First-principles data

With LDA, we obtain for Ga4CO4 (Cmc21) (on the lattice of Al4CO4) (remark: doubtful) a hole mass (harmonic mean over directions) of 3.193 m_e.
With r2SCAN, we obtain for ZrTiIr4Cu2 (P4/mmm) (at 4 GPa) a lattice constant a of 3.948 Å, a lattice constant c of 14.57 Å, a density of 15.14 g/cm³, a mean distance to the nearest neighbour of 2.666 Å, a shortest distance from Cu to its first shell of neighbours of 2.631 Å and a longest distance from Cu to its first shell of neighbours of 2.792 Å.
Calculations on LuSF (R-3m) (+1.12% shear strain between [0001] and [11-20]) with PBEsol yield a lowest optical phonon at the zone centre (negative if imaginary) of 43.92 cm⁻¹, a mean electronic relative permittivity of 5.200 and a long-wavelength refractive index (mean over directions) of 2.280.
Calculations on RbKMnF6 (F-43m) (spins up-up-down-down) with PBEsol yield a mean distance to the nearest neighbour of 2.067 Å.
Calculations on Pb2PtO2F2 (I4/mmm) with rVV10 yield a density of states within about 0.2 eV of the Fermi level of 0.395 states/eV per atom.
With evGW0@r2SCAN, we obtain for TlVF8 (Amm2) a calculated smallest direct gap of 5.652 eV and a median energy of the optical transitions of 10.07 eV.
Calculations on HfSiO4 (Pmmm) with PBEsol (remark: without LO-TO splitting) yield a highest zone-center phonon of 952 cm-1. As measured, HfSiO4 (I41/amd) has a highest zone-centre phonon of 1022 cm⁻¹ (powder, Raman spectroscopy).
Calculations on Ti2VSSe5 (P3m1) with TM yield a magnetic moment of 0.1 μB/atom.
Calculations on GeO2 (Pbca) with LDA yield a hole mass (harmonic mean over directions) of 4.445 m_e.
With HSE06, we obtain for Zn3HfRh8 (P3m1) a density of states within about 0.4 eV of the Fermi level of 0.419 states/eV per atom.
With HSE12s, we obtain for Cs2SiAsP (Ima2) a calculated smallest direct gap of 2.296 eV.
With PBEsol, we obtain for KPbF3 (Pm-3m) (remark: doubtful) a lowest optical phonon at the zone centre (negative if imaginary) of -156.3 cm⁻¹, a mean electronic relative permittivity of 2.831 and a long-wavelength refractive index (mean over directions) of 1.683.